Calculated properties

Crystal; Space group; Case; experiment; Theory; Cell volume per atom [Å³/atom]
Pb3Zn2SeSTe3; Cm; -; -; PET-MAD-S 1.6 (machine-learned potential); 32.2
MgV2O6; C2/m; -1.6% biaxial strain in the (010) plane; unstrained MgV2O6 (C2/m): volume 11.28 Å³/atom (diffraction); GGA-PBEsol; 12.8
Al₅PtZn; #123; -; -; r²SCAN; 16.6
InNi₂Ta; #225; -; -; GGA-PBEsol; 14.2
antiperovskite Sr3PbO; Pm-3m; -; volume 27.32 Å³/atom (diffraction); r²SCAN; 27.6
Y₂TlCsSe₄; #187; -; -; GGA-PBEsol; 29.5
Zr₃Te₂Se; #155; -; -; SevenNet-0 (machine-learned potential); 23.1
RuCuAl; P-3m1; -; -; HSE; 12.9